Computed values

NbY₄N₅(110) (I4), film thickness 10.6 Å; r²SCAN+SOC; electron work function 2.22 eV
RuSn2 (I4/mcm); PBEsol+SOC; density of states within about 0.4 eV of the Fermi energy 0.686 states/eV per atom
CuScBaS₃ (Cmcm), P atom occupying a S lattice site (6-fold site), on 1 of 18 sublattice sites; HSE06; calculated largest gap near E_F 1.551 eV; calculated E_gap (HOMO-LUMO) 0.000 eV; vs expt.: undoped CuScBaS3 (Cmcm): band gap 2.06 eV (powder, diffuse reflection spectroscopy)
L10 RhV(110), film thickness 15.3 Å; HSE06; electron work function 4.56 eV
CuSc₂Se (Cmcm); PBEsol; lowest zone-center optical phonon frequency (negative if imaginary) 73.32 cm-1
Cs₂GeCl₅I (I4mm); HSE06; electron band mass 0.59 m₀
Ga₂In₆P₃As₅ (P1), neutral Ga-on-P antisite defect (next to 2 Ga and 2 In), supercell size: 32 atoms; r²SCAN+D4 (remark: doubtful: the moment doesn't fit the electron count, so bands are partly filled on this k-mesh); cell spin magnetic moment 0.556 Bohr magnetons; largest local spin magnetic moment μ_spin 0.074 Bohr magnetons
Ba2SeH2 (P-3m1), neutral H vacancy, 30-atom cell; mTASK; cell spin magnetic moment 1 Bohr magnetons; largest local spin magnetic moment μ_spin 0.029 Bohr magnetons
rock-salt NaCl (Fm-3m); HSE06@PBE; calculated direct band gap 6.513 eV; vs expt.: band gap 8.8 eV (single crystal, approximate, from Wannier-Mott exciton series limit)
Ca2Ni (Cmcm), (001) surface, 9.9 Å film; r2SCAN; electron work function 2.67 eV
Ti₂LaKO₆ (C2/m), neutral vacancy on the O sublattice (4-fold site), 30-atom supercell, referenced to the pure elements; MACE-MPA-0 (machine-learned potential); defect formation energy 5.69 eV
NbTiGe (I4/mmm), Sn atom occupying a Nb lattice site, on 1 of 10 sublattice sites; HSE06; substitutional energy 1.73 eV
AgTaHf(101) (P4/nmm), film thickness 12.8 Å; MS-PBEl (remark: doubtful: it includes the strain energy of another functional's geometry); specific surface energy 2.03 J/m²
Al₈P₅Bi₂As (Pm); LC-ωPBE (remark: doubtful: it includes the strain energy of another functional's geometry); ΔE_mix vs. Pm Al₈P₅As₃ and Pm Al₈P₅Bi₃ 10.83 meV atom⁻¹
HfCu8In3 (P3m1), neutral In vacancy (next to 12 Cu and 4 In), 36-atom cell; HSE06; density of states within about 0.4 eV of the Fermi energy 0.223 states/eV per atom
AgYMg₂ (Cmcm), neutral O in an interstitial position, 32-atom supercell, referenced to the pure elements; r2SCAN; defect formation energy -5.10 eV
Rh2Sb (Pnma); r2SCAN; density of states within about 0.4 eV of the Fermi energy 0.633 states/eV per atom
TaHfB₄(11-20) (P6/mmm), film thickness 9.3 Å; HSE12s+SOC (remark: doubtful: it includes the strain energy of another functional's geometry); specific surface energy 2.93 J/m²
HfRh2Ga (P4/mmm), neutral Hf vacancy, 32-atom cell; HSE12s; density of states within about 0.4 eV of the Fermi energy 0.251 states/eV per atom
calcium nitride hydride(001) (Fd-3m), film thickness 12.5 Å; r2SCAN; specific surface energy 0.67 J/m²
CuAgRb₂Br₄Cl₂ (I4/mmm), O atom occupying a Cl lattice site, on 1 of 8 sublattice sites; HSE06; largest local spin magnetic moment μ_spin 0.247 Bohr magnetons
Pb₄SrSe₂S₃ (Immm); mBJ; calculated bandgap energy 1.58 eV
scandium(III) sulfide (P-3m1), freestanding sheet, number of layers: 3; HSE06+D3; electron band mass 0.72 m₀
In2Ga2PSb3 (P3m1), (11-20) surface, 4.3 Å film; HISS+SOC; calculated bandgap energy 2.11 eV